formula  space group  case  observed  functional  remark  result
BaCdBiF  P4/nmm  on the lattice of BaMgBiF  -  PBEsol0  -  calculated smallest direct gap 1.510 eV
orthorhombic SnPbMg₂Se₄  Pmm2  -  -  hybrid DFT (HSE06)  -  calculated smallest direct gap 1.459 eV
Bi3AsSe3Te3  R3m  on the lattice of Bi3SbSe3Te3  -  PET-MAD-S 1.6+D3(BJ) (machine-learned potential)  -  lowest optical phonon at the zone centre (negative if imaginary) 14.11 cm⁻¹
rhombohedral Mg₃HgTeSe₃  R3m  -  -  DFT (LDA)  -  hole mass (harmonic mean over directions) 0.290 m_e
rhombohedral CdSiO₃  R3̄  -  -  DFT (LDA)  -  lowest optical phonon at the zone centre (negative if imaginary) 127.3 cm⁻¹
rhombohedral V₂SrBa₂O₈  R3̄m  -  -  DD-RSH-CAM  -  calculated band gap 7.3 eV
tetragonal MgRbAs  P4/nmm  -  -  PET-OMat-S (machine-learned potential)  without LO-TO splitting  highest zone-center phonon frequency 278 cm⁻¹
tetragonal BaKSeBr  P4/mmm  -  -  DFT (LDA)  doubtful  hole mass (harmonic mean over directions) 0.439 m_e
tetragonal Sn₇Ge  I4̄2m  -  -  hybrid DFT (HSE06)  -  volume 26 Å³ per atom
orthorhombic Al₂GaN₃  Imm2  -  Al2GaN3 (alloy, P63mc): band gap = 4.87 eV (film, optical transmittance and reflectance)  HSEsol  -  calculated smallest direct gap 4.548 eV
Mg2CuGaTe4  I-42m  -  -  PET-OMAD-S (machine-learned potential)  -  formation energy -0.5 eV per atom
YAuS2  R-3m  -  -  PET-OMAD-S (machine-learned potential)  -  volume 26 Å³ per atom
CaSnS3  R-3c  -  -  r2SCANh+SOC  -  volume 23 Å³ per atom
Ti2RhPtZn2  P-6m2  -  -  DFT (r2SCAN)  -  density of states within about 0.2 eV of the Fermi level 0.800 states/eV per atom; shear modulus (Hill average) 47.20 GPa; Young's modulus (Hill average) 129.8 GPa; elastic constant C11 279.1 GPa; elastic constant C12 171.0 GPa; elastic constant C13 97.89 GPa
monoclinic PtCl₂Br₂  P2/m  -  -  rVV10  without LO-TO splitting  highest zone-center phonon frequency 305 cm⁻¹
GeF4  I-43m  at 3 GPa  -  vdW-DF3-opt1  without LO-TO splitting  highest zone-center phonon frequency 731 cm⁻¹